DFT results

At the PBEsol level, fluorite TiO2 [Fm-3m, #225] shows a B0 of 270 GPa. In the lab, TiO2 (phase not stated) shows a bulk modulus of 214 GPa.

According to WC, L12 TiAl3 [Pm-3m, #221] (biaxially strained by -0.75% in the (001) plane) has a N(E) within ~0.2 eV of EF of 0.585 states/eV per atom, a Fermi velocity averaged over the Fermi surface of 5.227 10⁵ m/s, an E(ε) − E(0) of 1.242 meV/atom and an average in-plane normal stress (+ tensile, − compressive) of -1.748 GPa.

According to rVV10, triclinic C52H46S4 [P-1, #2] has a lowest optical-branch frequency at the BZ center (negative for an imaginary mode) of 34.23 cm-1.

At the r²SCAN+rVV10 level, O1-NiO2 [P-3m1] (+3.38% shear strain between [11-20] and [1-100]) shows a calculated band gap of 1.0 eV.

At the vdW-DF2 level, triclinic C28H14Cl2N4 [P-1, #2] shows a lowest optical-branch frequency at the BZ center (negative for an imaginary mode) of 47.42 cm-1.

According to GFN1-xTB (tight binding), rhombohedral Ti4NbCN4 [R3m, #160] has a cell volume per atom of 9 Å3/atom.

According to mBJ, orthorhombic AgInTe2 [Pca2_1, #29] has a threshold energy for strong absorption (10 per micrometer) of 1.594 eV, a reflectivity R(λ = 589 nm) of 28.51 %, a n(589 nm) of 2.954, an extinction coefficient κ (λ = 589 nm) of 0.945, a n(193 nm) of 1.505 and an extinction coefficient κ (λ = 193 nm) of 1.912. In the lab, AgInTe2 (chalcopyrite, I-42d) shows a refractive index of 3.4.

At the r²SCAN+SOC level, tetragonal ordered Mg0.25Zn0.75Ni [P4/mmm, #123] (same cell size and shape as MgPd4Zn3) shows a N(E) within ~0.2 eV of EF of 0.365 states/eV per atom.

At the PBEsol level, hexagonal Y3MnAl3Si2 [P-62m, #189] shows a cell volume per atom of 19 Å3/atom.

At the HISS level, Fe2OsB3 [R32] shows a N(E) within ~0.2 eV of EF of 0.248 states/eV per atom.

According to PBEsol, tetragonal HfCo4Ge6 [I-42m, #121] (+0.5% strain applied along the [110] axis) has a N(E) within ~0.4 eV of EF of 0.526 states/eV per atom, an E(ε) − E(0) of 0.082 meV/atom and a uniaxial stress σ (positive in tension) of 0.469 GPa.

According to vdW-DF-cx, tetragonal TaP [I4_1md, #109] (biaxially strained by +3% in the (100) plane) has an E(ε) − E(0) of 28.10 meV/atom and an average in-plane normal stress (+ tensile, − compressive) of 9.524 GPa.

At the SevenNet-0 (machine-learned potential) level, Cr2B [I4/mcm] shows a cell volume per atom of 9 Å3/atom. Experimentally, it has a volume of 9.67 Å³/atom (diffraction).

At the HSE06+BSE level, monoclinic Si2H2Cl4 [P2_1/c, #14] shows a binding energy of the lowest Q = 0 exciton of 1.771 eV and a 589 nm refractive index with excitonic contributions included of 1.830.

According to PBEsol, trigonal NiAgCu2Al6 [P3m1, #156] has a B0 of 117 GPa.

According to LDA+SOC, cubic CoIn [Pm-3m, #221] has a N(E) within ~0.2 eV of EF of 0.795 states/eV per atom, a Fermi velocity averaged over the Fermi surface of 2.683 10⁵ m/s and a maximum site-projected spin moment of 0.226 Bohr magnetons.

At the PBEsol level, rhombohedral ordered AlAs0.75Sb0.25 [R3m, #160] (-2% strain applied along the [0001] axis) shows a harmonic mean of the directional hole effective masses of 0.256 m_0, an E(ε) − E(0) of 3.578 meV/atom and a uniaxial stress σ (positive in tension) of -2.301 GPa.

At the r²SCAN+rVV10 level, WSn2S6 [C2/m] (+2% uniaxial strain along [010]) shows a unit-cell parameter a of 15.96 Å, a unit-cell edge length b of 3.597 Å, a length of lattice vector c of 7.244 Å, a density ρ of 5.003 g cm⁻³, an average nearest-neighbor distance of 2.471 Å and a smallest first-neighbour distance of tungsten of 2.366 Å.

According to WC, MnAl [Pm-3m] has a net spin moment of 0.9 μ_B/atom.

According to evGW0@r²SCAN, triclinic C6H14N4O4S2 [P-1, #2] has a calculated band gap of 6.2 eV.

According to TASK, monoclinic Sr2GeS3 [C2/c, #15] has a harmonic mean of the directional hole effective masses of 1.347 m_0.

According to PBEsol+DMFT, orthorhombic Ba2MnSe4 [Fmmm, #69] (remark: not the ground state) has a largest long-lived d-shell local moment in the paramagnetic state of 3.497 Bohr magnetons and a largest instantaneous d-shell magnetic moment of 3.678 Bohr magnetons.

According to LDA, Mg4HgTe5 [R-3m] has a N(E) within ~0.2 eV of EF of 0.277 states/eV per atom.

At the r2SCAN level, orthorhombic PtNi2Cu3 [Amm2, #38] (+1.12% shear deformation between [001] and [100]) shows an average nearest-neighbor distance of 2.479 Å, a smallest first-neighbour distance of platinum of 2.581 Å and a longest Pt–neighbour distance in the first coordination sphere of 2.615 Å.